Within DFT (PBE), Na7LiB4O10 (P1) (-1% biaxial strain in the (001) plane) is found to have a calculated lowest direct bandgap of 3.779 eV. Within DFT (PBEsol), GaIn2LuO6 (R3) is found to have a calculated lowest direct bandgap of 1.954 eV. zinc-blende BP (F-43m) was studied in GW (G₀W₀@PBE), where its calculated lowest direct bandgap equals 4.311 eV. Experimentally, BP (F-43m) has a smallest direct gap of 4.25 eV (film, photo- and electroreflectance). wurtzite MgSe ((11-20) plane strained biaxially by +4.5%, remaining dimensions unchanged) was studied in PBEsol+D3(BJ), where its calculated lowest direct bandgap equals 2.212 eV. As measured, unstrained MgSe (zinc blende, F-43m) has a band gap of 4.05 eV (300 K).